Computed values

At the DFT-LDA level, FeCo2Pt (No. 225) (in the FeCo2Ge lattice) shows a density of states within about 0.2 eV of the Fermi level of 1.561 states/eV per atom, a mean Fermi velocity of 2.144 10⁵ m/s, a spin polarisation near the Fermi level of -47.12 % and a largest spin moment on one atom of 2.428 μB.
According to AM05, Ca3FeN3 (No. 176) (+1% isotropic strain within the (0001) plane) has a density of states within about 0.4 eV of the Fermi level of 0.328 states/eV per atom and a largest spin moment on one atom of 1.733 μB.
At the GFN1-xTB (tight binding) level, cubic boron monophosphide (-3% isotropic strain within the (001) plane) shows a volume of 11.5 Å³ per atom. As measured, unstrained BP (F-43m) has a volume of 11.68 Å³/atom (diffraction).
According to MACE-MPA-0+D3(BJ) (machine-learned potential), hawleyite (cadmium monosulfide) has a longitudinal speed of sound in a polycrystal of 3.924 km/s, a transverse speed of sound in a polycrystal of 1.600 km/s and an elastic Debye temperature of 183.6 K. Experiment gives CdS (P63mc) a longitudinal speed of sound of 4.5 km/s (single crystal, 300 K, piezoelectrically active mode), a transverse speed of sound of 1.8 km/s (300 K) and a Debye temperature of 219 K.
According to r²SCAN+D3(BJ), HfS2 (P-3m1) (on the lattice of HfSe2) (remark: without LO-TO splitting) has a highest zone-center phonon of 312 cm⁻¹. Experimentally, unstrained HfS2 (P-3m1) has a highest zone-centre phonon of 336 cm⁻¹ (single crystal, Raman scattering).
At the DFT (PBE) level, Cu3CoNi2P3 (No. 38) shows a volume of 11.9 Å³ per atom.
According to PBE+D4, BaAlPO3F2 (No. 190) has a hole mass (harmonic mean over directions) of 3.397 m_e.
According to PET-OMat-S (machine-learned potential), PbZnS2 (R-3m) has an elastic constant C44 of 22.60 GPa.
At the DFT (PBEsol) level, a freestanding sheet of TaMoS2Se2 shows a mean distance to the nearest neighbour of 2.468 Å, a height between the outermost atoms of 3.486 Å, a lattice constant a of 3.267 Å, a lattice constant b of 5.658 Å and a mean distance from the Mo site to its 6 nearest neighbours of 2.463 Å.
At the SevenNet-0 (machine-learned potential) level, VZr7N8 (P-3m1) shows a formation energy of -1.28 eV per atom.
According to WC, HfZrN2 (P-3m1) (P-3m1 order with 12% unlike pairs) has a density of states within about 0.4 eV of the Fermi level of 0.266 states/eV per atom.
At the MACE-MPA-0 (machine-learned potential) level, HfTiN2 (C2/m) (+0.8% biaxial strain in the (001) plane) shows a volume of 10.9 Å³ per atom.
According to PBE+D3, Cu2SbBr (No. 156) has a density of states within about 0.4 eV of the Fermi level of 0.412 states/eV per atom.
According to PET-OMat-S (machine-learned potential), AgCo7O8 (No. 166) (remark: doubtful: it relaxed to a cell whose proportions differ from the given one's by over 8%) has a lowest optical phonon at the zone centre (negative if imaginary) of 99.09 cm⁻¹.
At the DFT (PBEsol) level, ordered Ta0.5Nb0.5C (No. 123) (in the TaNbN2 lattice) (remark: doubtful) shows a mean Fermi velocity of 8.988 10⁵ m/s.
According to DFT (PBE), InAgO (No. 123) has a lowest optical phonon at the zone centre (negative if imaginary) of -64.95 cm⁻¹.
At the HSE06 hybrid DFT level, YSc2In3N6 (No. 107) shows a calculated band gap of 1.61 eV.
At the MACE-MPA-0 (machine-learned potential) level, Li2Cr2CS (No. 99) (remark: without LO-TO splitting) shows a highest zone-center phonon of 418 cm⁻¹.
At the DFT (PBEsol) level, ordered Ga0.5Al0.5Sb (No. 160) shows a volume of 29.0 Å³ per atom.
At the PET-OMat-S (machine-learned potential) level, TaNbW2C4 (P2/m) shows a shear modulus (Hill average) of 169.4 GPa, a Young's modulus (Hill average) of 433.4 GPa, a Poisson's ratio (Hill average) of 0.279, a longitudinal speed of sound in a polycrystal of 6.489 km/s, a transverse speed of sound in a polycrystal of 3.591 km/s and an elastic Debye temperature of 537.3 K.
According to r2SCAN meta-GGA, ordered SnTe1.5Se0.5 (No. 166) has a formation energy of -0.19 eV per atom.
At the DFT (PBE) level, potassium bismuth disulfide (KBiS2) (No. 166) shows a lowest optical phonon at the zone centre (negative if imaginary) of 63.82 cm⁻¹, a mean electronic relative permittivity of 7.496 and a long-wavelength refractive index (mean over directions) of 2.738.
At the GFN1-xTB (tight binding) level, W6Ag (No. 69) (-1.6% isotropic strain within the (100) plane) shows an energy relative to the unstrained cell of 6.687 meV/atom and a mean in-plane stress, positive in tension of -4.009 GPa.
At the GFN1-xTB (tight binding) level, ordered In0.5Ga0.5P0.75As0.25 (No. 160) shows a volume of 24.3 Å³ per atom.
According to AM05, La2LuAlO6 (No. 123) (in the La2ScAlO6 lattice) has a calculated band gap of 1.02 eV.
At the DFT (PBE) level, Hf2CuAl3 (No. 8) shows a density of states within about 0.2 eV of the Fermi level of 0.357 states/eV per atom.
At the GLLB-SC level, CdSnO2 (No. 129) (pressure: 1 GPa) shows a hole mass (harmonic mean over directions) of 0.745 m_e.
According to PET-OMat-S (machine-learned potential), ordered Zr0.5Hf0.5O2 (No. 115) (-1% isotropic strain within the (001) plane) has an energy relative to the unstrained cell of 3.986 meV/atom and a mean in-plane stress, positive in tension of -5.666 GPa.
According to DFT (PBEsol), a sheet of Bi2Sb4Se3Te6 (+2% biaxial strain in its plane) has an electron affinity of 4.85 eV.
According to WC, CoSi (F-43m) has a volume of 15.9 Å³ per atom.
According to rigid-ion Morse (force field), ZrGeO4 (P-4m2) has a volume of 10.9 Å³ per atom. In experiments on ZrGeO4 (I41/a), the volume is 10.41 Å³/atom (diffraction).
At the HSE06 hybrid DFT level, Ga2Al5As5Sb2 (No. 160) shows a calculated band gap of 0.88 eV.